DFT results

hybrid DFT (HSE06) predicts that ordered Mg$_{0.25}$Zn$_{1.75}$Ge (P$\bar{4}$3m) has a formation energy from the elements of 0.02 eV atom⁻¹.

rev-vdW-DF2 gives intermetallic Ni$_{2}$AuCu (C2/m) a magnetization M of 0.19 μB/atom.

DFT (PBEsol) gives NbPO$_{5}$ (P4/nmm) (+0.8% biaxial strain parallel to (100)) a softest optical mode frequency at q = 0 (negative if unstable) of 52.83 cm^-1.

DFT (r2SCAN) predicts that MgZn$_{3}$Se$_{3}$Te (P3m1) (+1% biaxial strain parallel to (11$\bar{2}$0)) has a softest optical mode frequency at q = 0 (negative if unstable) of 40.24 cm^-1.

DFT (PBEsol) predicts that Y$_{5}$ScC$_{4}$ (yttrium scandium carbide) (C2/m) has a formation energy from the elements of -0.33 eV atom⁻¹.

r2SCAN+rVV10+SOC gives intermetallic BaMgCu$_{2}$ (R$\bar{3}$m) a D(E) averaged from about 0.2 eV below to about 0.2 eV above E$_{F}$ of 0.553 states/eV per atom and an avg. Fermi velocity v$_{F}$ of 5.391 10⁵ m/s.

DFT (PBEsol) gives intermetallic Mn$_{5}$Fe (P$\bar{6}$2m) a volume of 10.2 A^3/atom.

Experimentally, unstrained CuGeO3 (Pmma) has a highest zone-centre phonon of 879 cm⁻¹ (Raman scattering). rVV10 predicts that orthorhombic CuGeO$_{3}$ (-1% biaxial strain parallel to (001)) (remark: not the ground state; without LO-TO splitting) has a highest-frequency Γ mode without LO–TO splitting of 782 cm^-1.

PET-MAD-S 1.6 (machine-learned potential) gives In$_{2}$GaAs$_{2}$Sb (P$\bar{3}$m1) ([0001], [1$\bar{1}$00] shear strain component = +2.25%) a strain energy per atom of 1.334 meV/atom and a shear stress of 0.849 GPa.

In the lab, ZnSnAs2 (I-42d) shows a formation enthalpy of -58.6 kJ/mol. r2SCAN+rVV10 gives ZnSnAs$_{2}$ (zinc tin arsenide) (R3m) (remark: doubtful: it includes the strain energy of another functional's geometry) a formation energy from the elements of -0.21 eV atom⁻¹.

r2SCAN+rVV10 gives Ca$_{3}$Tl$_{3}$SeS$_{2}$Cl$_{3}$ (Cm) (uniaxial strain ∥ [100]: -1%) a longest Se–X distance (X = first-shell neighbor) of 3.040 Å and a mean transverse normal strain of 0.299 %.

DFT (r2SCAN) gives NaCu$_{2}$PSeS$_{3}$ (Cm) a formation energy from the elements of -0.56 eV atom⁻¹.

DFT (PBEsol) gives intermetallic V$_{5}$FeRu$_{2}$ (Cmmm) a calculated bandgap energy of 0.00 eV.

DFT (r2SCAN) gives half-Heusler TiPtGe a volume of 17.6 A^3/atom.

SevenNet-l3i5 (machine-learned potential) gives intermetallic Mn$_{2}$CoGa (F$\bar{4}$3m) a softest optical mode frequency at q = 0 (negative if unstable) of 18.64 cm^-1.

DFT (r2SCAN) gives intermetallic Mg$_{3}$Cu$_{2}$In (P4/mmm) (-1.5% biaxial strain parallel to (001)) a volume of 17.3 A^3/atom.

r2SCAN+D3(BJ)-ATM predicts that Rb$_{4}$BeP$_{2}$ (rubidium beryllium phosphide) (R$\bar{3}$m) has an orientationally averaged electronic relative permittivity ε$_{r}$,∞ of 4.057 and a direction-averaged n(0) of 2.014.

PBEsol+SOC gives CaMnF6 (R-3) (-4.5% uniaxial strain along [0001]) a highest spin moment of any atom of 2.667 Bohr magnetons and a largest single-atom μ$_{orb}$ (magnitude) of 0.025 Bohr magnetons.

hybrid DFT (HSE06) predicts that Sc2HgSe4 (No. 111) has a calculated E$_{g}$^dir of 2.083 eV.

vdW-DF3-opt1 gives Be$_{3}$ZnSe$_{4}$ (beryllium zinc selenide) (P$\bar{4}$3m) a volume of 18.4 A^3/atom.

DFT (PBEsol) predicts that Mg$_{2}$Zn$_{3}$Se$_{3}$TeS (Cm) has a calculated bandgap energy of 1.11 eV.

DFT (r2SCAN) gives intermetallic PtAu$_{3}$ (P4/mmm) (constrained to the NiAu$_{3}$ lattice) a D(E) averaged from about 0.2 eV below to about 0.2 eV above E$_{F}$ of 0.303 states/eV per atom and an avg. Fermi velocity v$_{F}$ of 10.13 10⁵ m/s.

DFT (r2SCAN) predicts that Ra$_{3}$SrCa$_{2}$Se$_{3}$Te$_{3}$ (Cm) has a theoretical density of 5.479 g/cm^3, a mean nearest-neighbour distance of 3.219 Å, a lattice parameter a of 8.135 Å, a unit-cell edge length b of 14.09 Å, a c-axis length of 8.212 Å and a ∠(a, c) of the conventional cell of 109.3 °.

hybrid DFT (HSE06) predicts that NbReSeTe$_{3}$ (P3m1) has a magnetization M of 0.00 μB/atom.

MACE-MPA-0 (machine-learned potential) predicts that Ni2SnSb (P-6m2) has a softest optical mode frequency at q = 0 (negative if unstable) of 127.0 cm^-1.

hybrid DFT (HSE06) gives intermetallic CaAg$_{2}$Cu$_{4}$ (I4/mmm) (remark: doubtful: it includes the strain energy of another functional's geometry) a formation energy from the elements of -0.01 eV atom⁻¹.

hybrid DFT (HSE06) gives TlHHfF$_{6}$ (P1) a formation energy from the elements of -2.97 eV atom⁻¹.

DFT (PBEsol) predicts that CsCdP (cesium cadmium phosphide) (P$\bar{6}$m2) has a volume of 31.5 A^3/atom.

DFT (PBEsol) predicts that YAl$_{3}$O$_{6}$ (yttrium aluminum oxide) (R3) (uniaxial strain ∥ [0001]: +0.75%) has a softest optical mode frequency at q = 0 (negative if unstable) of 163.2 cm^-1, an orientationally averaged electronic relative permittivity ε$_{r}$,∞ of 3.760, a direction-averaged n(0) of 1.939 and a birefringence n$_{∥}$ − n$_{⊥}$ relative to the optic axis of -0.037.

PET-OMat-S (machine-learned potential) gives YScInN3 (I4mm) a formation energy from the elements of -1.11 eV atom⁻¹.

rVV10 predicts that W2O2Cl5F (C2/m) has a K$_{0}$ of 35 GPa.

DFT (r2SCAN) gives Au$_{2}$Ag$_{2}$SnSb (gold silver tin antimonide) (R3m) a D(E) averaged from about 0.2 eV below to about 0.2 eV above E$_{F}$ of 0.317 states/eV per atom, a direction-averaged ω$_{p}$ of 5.736 eV, an intraband plasma frequency ω$_{p}$ (E ∥ ab) of 5.658 eV, a Drude plasma energy ħω_p along the c axis of 5.889 eV, a ρ$_{0λ}$ averaged over transport directions of 14.33 10⁻¹⁶ Ω m² and a ρ$_{0λ}$ within the basal plane of 14.63 10⁻¹⁶ Ω m².